DFT results

r2SCAN+D4 predicts that aluminum oxide chloride (space group Pmmn, No. 59) has a magnetic moment of 0.0 μ_B/atom.

r2SCAN0 predicts that barium fluoride chloride (space group P213, No. 198) has a computed VBM–CBM gap of 8.3 eV.

r2SCAN+rVV10 predicts that NiAs-type BaO (space group P63/mmc) has a magnetic moment of 0.0 μ_B/atom.

Measurements on CaB2O4 (Pbcn) find a density of 2.7 g/cm³ (orthorhombic). HSE06 gives calcium metaborate (space group Pbcn, No. 60) a computed lowest direct bandgap of 7.21 eV, a volumetric mass density of 2.67 g/cm^3 and an E_hull (compound itself excluded from the hull) of 24 meV/atom.

GGA-PBEsol predicts that the yttrium palladium oxide YPdO2 (space group R-3m, No. 166) has a formation energy of -2.2 eV per atom.

r²SCAN predicts that the Sr-Pd compound SrPd (space group Cmcm, No. 63) has a volumetric mass density of 5.94 g/cm^3, an E_hull (compound itself excluded from the hull) of -18 meV/atom, a cohesion energy of 3.55 eV per atom and a N(EF) of 0.24 per eV per atom.

r2SCAN+D4 gives BrHS (space group P21, No. 4) a cell volume per atom of 21 Å³ per atom.

r2SCAN+rVV10 gives the strontium magnesium iridium oxide Sr2MgIrO6 (space group I4/m, No. 87) a volumetric mass density of 6.69 g/cm^3, an E_hull (compound itself excluded from the hull) of -76 meV/atom and a cohesion energy of 5.42 eV per atom.

r²SCAN gives ClSZr (space group I-4m2, No. 119) a volumetric mass density of 3.65 g/cm^3, an E_hull (compound itself excluded from the hull) of 79 meV/atom and a cohesion energy of 5.18 eV per atom.

r²SCAN gives the Cs-Mn-Ag compound Cs2Mn3Ag14 (space group R-3m, No. 166) an incompressibility of 57 GPa.

Experiment gives EuSe2 (I4/mcm) a saturation moment per atom of 2.333 μB (tetragonal, single crystal, in a saturating field, 2 K, isothermal magnetisation). GGA-PBE predicts that europium diselenide (space group I4/mcm, No. 140) has a magnetic moment of 2.3 μ_B/atom.

r2SCAN+rVV10 gives the thallium protactinium selenide Tl3PaSe4 (space group P2/c, No. 13) a cell volume per atom of 31 Å³ per atom.